Calculated properties

r²SCAN gives CuAgIn2Se4 (I-4, #82) a volume of 26.3 Å³ per atom.

r²SCAN+D3(BJ) predicts that TiSn2S2Se4 (C2/m, #12) has a volume of 24.0 Å³ per atom.

r²SCAN+rVV10 predicts that NaLi3Be2S4 (Cm) has a volume of 15.6 Å³ per atom.

r²SCAN gives HfZn5 (Cmmm, #65) a volume of 15.4 Å³ per atom.

PET-OMat-S (machine-learned potential) gives In5Ga2P5As2 (R3m) a volume of 25.7 Å³ per atom.

LDA predicts that Ga2Al2N3Sb (Cmm2, #35) has a volume of 14.2 Å³ per atom.

SevenNet-l3i5 (machine-learned potential) gives CaZnHgF6 (Imm2, #44) a volume of 13.3 Å³ per atom.

r²SCANh gives ordered Hg0.75Zn0.25Se (R3m, #160) (-1% (11-20) biaxial strain) a volume of 27.3 Å³ per atom.

WC gives PbSi2CGe2 (P3m1) (+1% biaxial strain in the (11-20) plane) a volume of 21.0 Å³ per atom.

optB88-vdW gives RhCu3Ag (Cm) a volume of 13.6 Å³ per atom.

PBEsol predicts that HgSn2Se2Te (P3m1, #156) has a volume of 26.5 Å³ per atom.

r²SCAN predicts that CaIrO3-type magnesium metagermanate has a volume of 9.1 Å³ per atom. Experiment gives MgGeO3 (C2/c) a volume of 10.88 Å³/atom (293 K, diffraction).

HSE06 gives Rb2LiIrBr6 (P-3m1, #164) (-1.2% (11-20) biaxial strain) a volume of 31.1 Å³ per atom.

rev-vdW-DF2 predicts that In3GaAlP5 (Cm, #8) (external pressure of 2 GPa) has a volume of 23.3 Å³ per atom.

SevenNet-l3i5+D3(BJ) (machine-learned potential) gives KMg2BO3Cl2 (R32, #155) a volume of 21.2 Å³ per atom.

GAM predicts that V3PdN (Pm-3m, #221) has a volume of 12.3 Å³ per atom.